DFT results

r2SCAN meta-GGA gives Ag3 Al2 Sr1 (space group P6/mmm) an average volume per atom of 20.7 A^3/atom. PET-OMat-S (machine-learned potential) gives Au5 Sr1 (space group P6/mmm) a bulk modulus K of 87 GPa. TPSSh gives CsKH2Br4 (space group I422) an average volume per atom of 34.0 A^3/atom. DFT (PBEsol) predicts that Au4 Cd1 Hf1 (space group C2/m) (cell parameters taken from HfAu4Zn) has a bulk modulus K of 196 GPa. HSE06 hybrid DFT predicts that C4 Co4 Pb1 Sr1 (space group I422) has a calculated band-gap energy of 0.00 eV. DFT (PBEsol) gives Br4 Cs2 I2 Nb1 (space group I4/mmm) an average volume per atom of 36.0 A^3/atom. PBEsol+D3(BJ) predicts that Ba2 O1 Te1 (space group P4/nmm) has an average volume per atom of 30.1 A^3/atom. As measured, it has a volume of 31.49 Å³/atom (200 K, diffraction). HSE06 hybrid DFT gives As2 B1 Sc4 (space group I4/mmm) (cell parameters taken from Sc4BSb2) a N(E) within ~0.2 eV of EF of 0.563 states/eV per atom. DFT-LDA predicts that CaInCl3 (space group R3m) has a conduction-band effective mass of 0.61 m0. DFT (PBEsol) predicts that F6 Mo1 Pb1 (space group R-3) has a ΔEf of -2.39 eV/atom. TM predicts that As3 B2 Ga2 Sb1 (space group P3m1) has a calculated band-gap energy of 0.00 eV. PBEsol+D3(BJ) predicts that wurtz-stannite AgCd2GaS4 (uniaxial strain ∥ [001]: -3.6%) has a conduction-band effective mass of 0.14 m0. r2SCAN meta-GGA predicts that Cu2 S2 Sr1 (space group I4/mmm) has a conduction-band effective mass of 0.35 m0. DFT (PBEsol) predicts that Ga1 In2 La3 (space group P-3m1) (biaxial ε∥ = +1.6%, (11-20) plane) has a N(E) within ~0.2 eV of EF of 0.615 states/eV per atom, an energy relative to the unstrained structure of 4.943 meV per atom and an average in-plane normal stress (+ tensile, − compressive) of 1.682 GPa. r2SCAN meta-GGA predicts that La1 Pd1 Sb1 (space group P6_3/mmc) has a volumetric mass density of 7.942 g/cm^3, a mean nearest-neighbor separation of 2.890 Å, a length of lattice vector a of 4.616 Å, a cell parameter along the c axis of 16.64 Å and a mean bond length between the Pd site and its 7 nearest neighbours of 3.058 Å. r2SCAN meta-GGA predicts that RhCu3 (space group I4/mmm) has a length of lattice vector a of 3.689 Å, a cell parameter along the c axis of 7.166 Å, a volumetric mass density of 9.995 g/cm^3, a mean nearest-neighbor separation of 2.571 Å, a shortest Cu–X distance (X in the first shell) of 2.571 Å and a distance from copper to the furthest atom in its first coordination sphere of 2.609 Å.